Simulation summary

Q: What does r2SCAN+rVV10 give for La5Sb3 in P6_3/mcm, #193?
A: The heat of formation is -1.19 eV atom⁻¹.
In the lab, La5Sb3 (P63/mcm) shows a formation enthalpy of -853.7 kJ/mol (300 K, direct-reaction isoperibol calorimetry).

Task: estimate the DFT-PBE result for Na2ZnH4 in I-42d, #122.
Answer: shear modulus of elasticity 8.2 GPa and Young's modulus 22 GPa

Q: What does DFT-r2SCAN give for SmTiO3Cl in C2/m (remark: 4f moments left out)?
A: The magnetic moment per atom is 0.00 μ_B/atom.

Q: What does DFT-r2SCAN give for ScMn4Al8 in I4/mmm?
A: The density is 3.95 g/cm3, the crystal binding energy relative to isolated atoms is 3.78 eV atom⁻¹ and the electronic DOS g(EF) is 0.363 per eV per atom.